| Crystal | Space group | System | Functional | Remark | Result | observed |
|---|---|---|---|---|---|---|
| monoclinic InAl3P2Sb2 | Cm | - | revTPSS | - | theoretical smallest direct gap 0.853 eV | - |
| orthorhombic TaW5 | Cmmm | - | DFT (PBEsol) | - | volume 16 Å³/atom | - |
| rhombohedral GaAl3N4 | R3m | - | r2SCAN meta-GGA | without LO-TO splitting | highest zone-center phonon frequency 844 cm-1 | - |
| trigonal Mg2HgZn3Te6 | P3m1 | - | DFT (PBEsol) | without LO-TO splitting | highest zone-center phonon frequency 284 cm-1 | - |
| orthorhombic Sc6NiPd2Zn3 | Cmmm | - | r2SCAN meta-GGA | - | density of states within about 0.4 eV of the Fermi level 0.646 states/eV per atom; shear modulus (Hill average) 46.27 GPa; Young's modulus (Hill average) 119.9 GPa; highest zone-centre vibration of the computed cell 257.5 cm⁻¹; energy of mixing from Sc2PdZn and Sc2NiZn in the P4/mmm structure 6.971 meV/atom; Poisson's ratio (Hill average) 0.296 | - |
| monoclinic Na2LiAs9 | C2/m | - | PBEsol+D3(BJ)-ATM | - | lowest optical phonon at the zone centre (negative if imaginary) -81.43 cm⁻¹ | - |
| rhombohedral SrIrCuZn | R3m | - | r2SCAN+D3(BJ)-ATM | - | density of states within about 0.2 eV of the Fermi level 0.408 states/eV per atom; mean Fermi velocity 5.111 10⁵ m/s | - |
| ZnV2O6 | Amm2 | -1% biaxial strain in the (001) plane | r2SCAN meta-GGA | - | static dielectric constant 13 | unstrained ZnV2O6 (C2/m): static permittivity = 14.6 (polycrystal, microwave dielectric measurement) |
| hexagonal MoNiAl | P-6m2 | - | SCAN+rVV10 | - | density of states within about 0.2 eV of the Fermi level 0.919 states/eV per atom; mean Fermi velocity 2.580 10⁵ m/s; spin polarisation near the Fermi level 26.46 %; largest spin moment on one atom 0.371 μB | - |
| orthorhombic LiAgS | Cmme | - | DFT (PBEsol) | - | mean electron effective mass 0.41 m_e | - |
| hexagonal Sc2GeTe | P63/mmc | - | PET-OMat-S (machine-learned potential) | - | formation energy -1.0 eV/atom | - |
| Nb2Ni3Pt | C2 | - | DFT (PBEsol) | - | formation energy -0.4 eV/atom | - |